Calculated properties

Calculations on a Zn substitutional on Al (Zn_Al) (site 2 of 2) in Ga3Al2Sb5 (Cm, #8) (1 in 6) with DFT (PBE) yield an a-axis lattice constant of 7.620 Å, a lattice parameter b of 4.404 Å, a c-axis length of 18.02 Å, an average bond length at the dopant site (4 nearest neighbors) of 2.648 Å and a volumetric strain based on volume per atom of -0.547 %. Measurements on KHg2 (Imma) find a volume of 30.55 Å³/atom (diffraction). Calculations on KHg2 (Imma, #74) with DFT (PBEsol) yield an average volume per atom of 30.3 Å^3/atom. Calculations on a neutral O vacancy defect (Vac_O) (5-fold site) in MgTiO3 (C2/m, #12) (30-atom cell, from the pure elements) with TPSS (remark: doubtful: it includes the strain energy of another functional's geometry) yield an energy of formation of 6.10 eV. Calculations on the (11-20) surface of PtCoOSe (R3m) (6.3 Å film) with MACE-MPA-0 (machine-learned potential) yield a γ_surf of 0.22 J m⁻². Calculations on a 2D sheet of Y4C4I3Br with PET-MAD-S 1.6 (machine-learned potential) yield an E_f of -1.22 eV atom⁻¹. Calculations on a 2D sheet of Pb2SeS with optB88-vdW yield an ionization potential (IP) of 4.62 eV. With DFT (PBE), we obtain for a Mg substitutional on In (Mg_In) (site 3 of 4) in In4GaAs2Sb3 (Cm, #8) (1 in 12) an a-axis lattice constant of 7.775 Å, a lattice parameter b of 4.491 Å, a c-axis length of 18.67 Å, an average bond length at the dopant site (4 nearest neighbors) of 2.715 Å and a volumetric strain based on volume per atom of -1.005 %. Calculations on a neutral Zr vacancy in ZrNI (R-3m) (24-atom cell, from the pure elements) with r2SCAN+D3(BJ) yield an energy of formation of 10.47 eV. Experimentally, undoped MgO (rock-salt, Fm-3m) has a band gap of 8.0 eV (approximate value). Calculations on neutral F in an interstitial position (F_i) in MgO (Fm-3m, #225) (32-atom cell) with PBE+D3(BJ) yield a calculated largest Eg near the Fermi energy of 2.675 eV and a calculated E_LUMO − E_HOMO of 1.636 eV. With DFT (r2SCAN), we obtain for CaNi4PbSi2 (P-6m2, #187) a DOS within ~0.4 eV of EF of 0.560 states/eV per atom. With DFT (PBE), we obtain for the (10-10) surface of sudburyite (PdSb) (P63/mmc, #194) (7.2 Å film) (remark: doubtful) a DOS within ~0.2 eV of EF of 0.858 states/eV per atom. With DFT (r2SCAN), we obtain for a Si substitutional on C (Si_C) in B1 NbC (25% Si) a DOS within ~0.4 eV of EF of 0.425 states/eV per atom. With DFT (PBE), we obtain for O substituting for N (site 1 of 2) in YSc2N3 (C2/m) (1 in 15) an a-axis lattice constant of 5.709 Å, a lattice parameter b of 9.839 Å, a c-axis length of 3.272 Å, an average bond length at the dopant site (6 nearest neighbors) of 2.366 Å and a volumetric strain based on volume per atom of -0.410 %. Calculations on a Bi substitutional on Ge (Bi_Ge) in GeSi2O6 (C2, #5) (1 in 4) with hybrid DFT (HSE06) yield a calculated largest Eg near the Fermi energy of 3.481 eV, a calculated E_LUMO − E_HOMO of 1.681 eV, a M_tot per cell of 1 μB and a largest local magnetic moment (spin contribution) of 0.173 μB. Calculations on Mo3VS8 (Pmm2) with DFT (PBE) yield a DOS within ~0.4 eV of EF of 0.239 states/eV per atom. With DFT (PBEsol), we obtain for an In substitutional on Cd (In_Cd) in Pt2CdZn (P4/mmm, #123) (1 in 8) a DOS within ~0.4 eV of EF of 0.229 states/eV per atom. Experiment gives GaS (3-layer polytype, R-3m) a band gap of 2.55 eV (film, room-temperature photoluminescence). With PBE+D3(BJ), we obtain for GaS (R-3m, #166) a calculated energy band gap of 1.43 eV. Experimentally, GeSe2 (phase not stated) has a formation enthalpy of -90 kJ/mol (298 K). Calculations on GeSe2 (P-3m1, #164) with PET-OMAD-S (machine-learned potential) (remark: doubtful: it includes the strain energy of another functional's geometry) yield an E_f of -0.17 eV atom⁻¹. Measurements on NiSi (Pnma) find a work function of 4.82 eV. Calculations on a (001)-oriented B20 NiSi surface (9.0 Å film) with DFT (PBEsol) yield a work function φ of 4.90 eV. Calculations on a thin (110)-oriented layer of AlCu (about 8 Å thick) with MS2 (remark: doubtful) yield a DOS within ~0.2 eV of EF of 0.394 states/eV per atom. With PW91, we obtain for Fe3CoB4 (Pm, #6) a DOS within ~0.4 eV of EF of 0.736 states/eV per atom, a near-EF spin polarization of -57.42 % and a largest local magnetic moment (spin contribution) of 1.281 μB. Calculations on α-ScHO2 (Pnma, #62) with DFT (PBE) yield a calculated energy band gap of 4.61 eV. With r2SCAN+D3(BJ)-ATM, we obtain for 1T-SnSSe an average volume per atom of 24.9 Å^3/atom. With DFT (PBE), we obtain for a neutral Mo vacancy defect (Vac_Mo) (site 1 of 2) in TaMoN2 (P3m1, #156) (32-atom cell, from the pure elements) an energy of formation of 1.73 eV. Calculations on a (110)-oriented CaMgGe surface (F-43m, #216) (14.4 Å film) with HSE06@PBE yield an ionization potential (IP) of 3.90 eV. In the lab, bulk CuAl0.5Ga0.5O2 (alloy, R-3m) shows a band gap of 2.84 eV (optical absorption). With PBE+D3(BJ), we obtain for a (11-20)-oriented Cu2AlGaO4 surface (P-3m1, #164) (5.9 Å film) a calculated energy band gap of 1.07 eV. Calculations on the (110) surface of AgSe (F-43m) (10.5 Å film) with PW91 yield a calculated energy band gap of 0.00 eV. Calculations on a neutral O vacancy defect (Vac_O) (site 4 of 6) in Hf3ZrO8 (Amm2, #38) (24-atom cell, from the pure elements) with SevenNet-l3i5 (machine-learned potential) yield an energy of formation of 6.21 eV. In the lab, RbLaO2 (R-3m) shows a = 3.739, c = 19.64 Å (diffraction). With DFT (PBE), we obtain for RbLaO2 (R-3m, #166) an a-axis lattice constant of 3.756 Å, a c-axis length of 19.80 Å, a ρ of 5.280 g cm⁻³, a ⟨dNN⟩ of 2.612 Å and a minimum interatomic distance of 2.474 Å. Calculations on a (100)-oriented CeNi2Ge2 surface (I4/mmm, #139) (4.1 Å film) with DFT (r2SCAN) yield a DOS within ~0.2 eV of EF of 1.784 states/eV per atom. Calculations on Cu substituting for Co (next to 4 Co, 4 Ni and 4 Pt) in FeCo3PtNi3 (P-4m2) (1 in 12) with SevenNet-l3i5 (machine-learned potential) yield a ΔE_sub of -0.04 eV. Calculations on a (0001)-oriented β-WSi2 surface (6.6 Å film) with RPBE (remark: doubtful: it includes the strain energy of another functional's geometry) yield a γ_surf of 1.84 J m⁻².